- wurtzite ZnO: PET-OMat, harmonic, on a structure that the potential relaxed and DFT didn't (remark: without LO-TO splitting) ω_max(Γ) 511 cm-1 [experiment: highest zone-centre phonon 552 cm⁻¹ (the silent B1 mode, at 10 K, by inelastic neutron scattering, on a single crystal)]